AuInTe2 [I-42d, No. 122]
functional: PET-OMAD-S (machine-learned potential)
remark: without LO-TO splitting
maximum zone-center phonon frequency (no LO-TO splitting): 160 cm-1

PbHgS2 [Pmc21, No. 26], on the lattice of CdHgS2
functional: HSE03
calculated band gap: 1.20 eV

GeS2 [P3121]
functional: PET-MAD-S 1.6 (machine-learned potential)
V/N: 23.4 Å³/atom
measured: GeS2 (I-42d): volume = 22.88 Å³/atom (diffraction)

PbB2HfSe6 [R-3]
functional: r2SCAN
formation energy: -0.56 eV/atom

Cs3F2Br [P-3m1, No. 164]
functional: SevenNet-0+D3(BJ) (machine-learned potential)
formation energy: -2.45 eV/atom

Mg2Cd2Hg2Te3S3 [C2, No. 5]
functional: PBEsol
remark: doubtful
direction-averaged optical dielectric constant: 8.188
polarization-averaged long-wavelength refractive index: 2.861

Rb3TaSe2Po2 [Fmm2, No. 42]
functional: PET-MAD-S 1.6 (machine-learned potential)
V/N: 40.7 Å³/atom

GdScO3 [Pnma]
functional: MACE-MPA-0 (machine-learned potential)
remark: without LO-TO splitting
maximum zone-center phonon frequency (no LO-TO splitting): 629 cm-1
measured: highest zone-centre phonon = 669 cm⁻¹ (single crystal, polarized Raman scattering at room temperature)

GaAl3N3As [Cm, No. 8], at 6 GPa
functional: r2SCAN
electronic DOS in a window of about ±0.2 eV centered on the Fermi energy: 0.061 states/eV per atom

RhNi2Ag3 [P4/mmm, No. 123]
functional: HSE06
electronic DOS in a window of about ±0.2 eV centered on the Fermi energy: 0.344 states/eV per atom
spin polarisation of the electronic states near the Fermi level: -30.47 %
largest on-site spin moment: 1.299 μ_B

CuAsS2 [Pnma, No. 62]
functional: r2SCAN
softest optical mode frequency at q = 0 (negative if unstable): 36.11 cm-1
isotropic average of the lattice thermal conductivity tensor at 300 K: 2.858 W m-1 K-1
average lattice thermal conductivity of the isotopically pure crystal at 300 K: 2.864 W m-1 K-1

ordered Mg0.25Cd0.75O [Cmmm, No. 65]
functional: WC
calculated band gap: 0.00 eV